Computed values

Cu3Ga2Al [P4/mmm]
functional: GGA-PBEsol
volume: 13.2 Å³/atom

MgZn$_{5}$O$_{6}$ [P$\bar{3}$m1, trigonal], under 6 GPa pressure
functional: PET-OMat-S (machine-learned potential)
volume: 9.8 Å³/atom

cubic aluminum phosphide
functional: LDA
volume: 20.1 Å³/atom

CdZn$_{2}$STe$_{2}$ [I$\bar{4}$m2, tetragonal], under uniaxial strain of -1.5% in the [001] direction
functional: vdW-DF-C09
volume: 26.5 Å³/atom

Mo$_{2}$CrMn$_{3}$ [R$\bar{3}$m, rhombohedral]
functional: vdW-DF-cx
volume: 12.3 Å³/atom

FeCo$_{3}$Sn$_{8}$ [P422, tetragonal]
functional: GGA-PBEsol
volume: 17.7 Å³/atom

TiNbNi$_{2}$Zn$_{2}$ [P$\bar{3}$m1, trigonal], under 10 GPa pressure
functional: GGA-PBEsol
volume: 12.5 Å³/atom

Ga$_{2}$NAs [P3m1, trigonal]
functional: r²SCAN
volume: 16.7 Å³/atom

ZrHfS3Te [P3m1]
functional: LDA
volume: 23.1 Å³/atom

Mg2Zn3SSe4 [R3m]
functional: LDA
volume: 22.5 Å³/atom

Li$_{3}$TaTe$_{4}$ [P$\bar{4}$3m, cubic]
functional: GGA-PBEsol
volume: 34.5 Å³/atom

CaYPt$_{4}$In$_{2}$ [P$\bar{6}$m2, hexagonal]
functional: optB88-vdW
volume: 20.6 Å³/atom

HfAu [P4/nmm, tetragonal]
functional: HISS
volume: 19.3 Å³/atom

InAl2NP2 [P3m1], at 8 GPa
functional: PET-OMat-S (machine-learned potential)
volume: 17.7 Å³/atom

In$_{4}$BP$_{4}$As [I$\bar{4}$m2, tetragonal], under 1 GPa pressure
functional: GFN1-xTB (tight binding)
volume: 23.3 Å³/atom

CaCdAl$_{8}$O$_{14}$ [C2, monoclinic], under uniaxial strain of +0.75% in the [010] direction
functional: GGA-PBEsol
volume: 12.3 Å³/atom

AuGeBi [P3m1, trigonal]
functional: r²SCAN
volume: 23.6 Å³/atom

silver selenide (Ag$_{2}$Se) [Cmcm, orthorhombic]
functional: r²SCAN
volume: 19.2 Å³/atom
lab value: Ag2Se (P212121): volume 19.86 Å³/atom (290 K, diffraction)

Na$_{2}$Ni$_{3}$Se$_{4}$ [Fmmm, orthorhombic]
functional: MACE-MPA-0 (machine-learned potential)
volume: 20.3 Å³/atom

half-Heusler ScPtSb [F$\bar{4}$3m, cubic]
functional: LAK
volume: 22.0 Å³/atom

ZrNiCuSi2 [I-4m2]
functional: HISS
volume: 13.7 Å³/atom

MgAgCu$_{2}$ [P4/mmm, tetragonal]
functional: GGA-PBEsol
volume: 14.2 Å³/atom

BaCa2Zn2 [Cmmm]
functional: r²SCAN
volume: 33.6 Å³/atom

Cs$_{3}$RbCa$_{4}$As$_{2}$Sb$_{2}$ [I4mm, tetragonal]
functional: vdW-DF2
volume: 42.0 Å³/atom

Au$_{3}$TlTiS$_{4}$ [P$\bar{4}$3m, cubic]
functional: vdW-DF3-opt2
volume: 24.7 Å³/atom

HfVGe$_{2}$ [Imm2, orthorhombic]
functional: r2SCAN+SOC
volume: 17.8 Å³/atom

NbOFBr$_{2}$ [C2, monoclinic]
functional: optB88-vdW
volume: 21.9 Å³/atom

In2BiSbS2 [Cm]
functional: HSE06+D3(BJ)
volume: 27.3 Å³/atom

In2TeSe [Cm], +2% uniaxial strain along [010]
functional: r2SCAN+D3(BJ)
volume: 30.1 Å³/atom

antifluorite sodium oxide
functional: GGA-PBEsol
volume: 14.2 Å³/atom
lab value: volume 14.25 Å³/atom (diffraction)

Pt$_{4}$Pd$_{6}$LiNi [I4/mmm, tetragonal]
functional: r2SCAN+rVV10
volume: 14.2 Å³/atom

InScAl$_{3}$N$_{5}$ [R3m, rhombohedral], under uniaxial strain of -2.4% in the [0001] direction
functional: r²SCAN
volume: 12.0 Å³/atom